crystal	space group	case	method	remark	total magnetic moment per atom [μ_B/atom]	measured
rhombohedral NaFeO$_{3}$	R-3, no. 148	-	PBEsol+SOC	-	0.00	-
cubic NbCuCo$_{4}$	F-43m, no. 216	-	r2SCAN+rVV10	-	0.92	-
tetragonal DyCoSi$_{3}$	I4mm, no. 107	-	PBEsol	-	0.92	-
rhombohedral NiSnF$_{6}$	R-3, no. 148	P = 5 GPa	PBEsol+SOC	-	0.25	-
tetragonal YScCu	I4mm, no. 107	using the YScAg cell parameters	HSE06	-	0.07	-
tetragonal MnPt$_{8}$	I4/mmm, no. 139	applied [100]–[001] shear of +2.25%	HISS	-	0.88	-
tetragonal MnNiCu$_{2}$	I4/mmm, no. 139	-	PBEsol	-	1.02	-
tetragonal Na$_{2}$MoOF$_{5}$	I4mm, no. 107	-	BEEF-vdW	-	0.11	-
tetragonal ordered Fe$_{3}$Sn$_{0.5}$Ge$_{0.5}$	P4/mmm, no. 123	-	r2SCAN	-	1.98	-
orthorhombic Fe$_{3}$MnB$_{2}$	Fmm2, no. 42	-	BEEF-vdW	-	1.14	-
cubic FeTaF$_{6}$	Fm-3m, no. 225	-1% [001] uniaxial strain	TM	-	0.38	-
tetragonal YFe$_{2}$Ge$_{2}$	I4/mmm, no. 139	-	r2SCAN	doubtful: it relaxed to a cell whose proportions differ from the given one's by over 8%	1.05	-
SrMoF6	I4/m	+1% uniaxial strain along [110]	PBEsol	-	0.25	-
hexagonal SnFe$_{3}$Ge$_{2}$	P6/mmm, no. 191	-	HSE06	-	1.33	-
cubic BaFeO$_{3}$	Pm-3m, no. 221	biaxially strained by -1.2% in the (111) plane	LDA	-	0.68	unstrained BaFeO3 (cubic perovskite, Pm-3m): saturation moment per atom = 0.7 μB (powder, in a saturating field, magnetisation)
rutile vanadium dioxide	P4$_{2}$/mnm, no. 136	P = 2.5 GPa	LDA	-	0.00	-
cubic HfRhCo$_{4}$	F-43m, no. 216	-	r2SCAN	-	1.18	-
orthorhombic Mn$_{2}$SnS$_{4}$	Cmmm, no. 65	applied [010]–[100] shear of +2.25%	AM05	-	0.00	-
Co3Si	Pm-3m	-	LDA	-	0.17	-
cubic HfMnIrRh	F-43m, no. 216	-	vdW-DF-cx+SOC	-	1.20	-
orthorhombic Hf$_{2}$ZrCrN$_{2}$	Amm2, no. 38	-	LDA	-	0.13	-
monoclinic NiPSe$_{3}$ (nickel phosphorus triselenide)	C2/m, no. 12	biaxially strained by +1.2% in the (001) plane	rVV10	not the ground state	0.34	-
MnCo2In3	Cmmm	-	r2SCAN+rVV10	-	1.02	-
L10 NiPd	-	-	LDA	doubtful: the run may have ended in a false, metastable or unconverged electronic or spin state	0.00	-
orthorhombic Sc$_{2}$TiCu$_{3}$	Cmmm, no. 65	using the Sc$_{2}$TiPd$_{3}$ cell parameters	rev-vdW-DF2	-	0.16	-
tetragonal MnCu	P4/mmm, no. 123	using the MnPd cell parameters	OFR2	-	0.00	-
cubic MnRuCoAl	F-43m, no. 216	-	PBEsol	-	0.75	-
monoclinic Rh$_{3}$CoGa$_{2}$	P2/m, no. 10	-	PBEsol	doubtful: it relaxed to a cell whose proportions differ from the given one's by over 8%	0.46	-
Cu2Sb-type MnAlGe	P4/nmm	+1% biaxial strain in the (110) plane	r2SCAN+rVV10	-	0.79	unstrained MnAlGe (Cu2Sb type, P4/nmm): saturation moment per atom = 0.567 μB
hexagonal CoPd$_{5}$	P-62m, no. 189	+2.25% (10-10) biaxial strain, out-of-plane dimension fixed	LDA	-	0.64	-
Mg2Co3Ga	R-3m	+2% biaxial strain in the (0001) plane	PBEsol	-	0.58	-
TiPtS3Se	P3m1	-	optPBE-vdW	-	0.05	-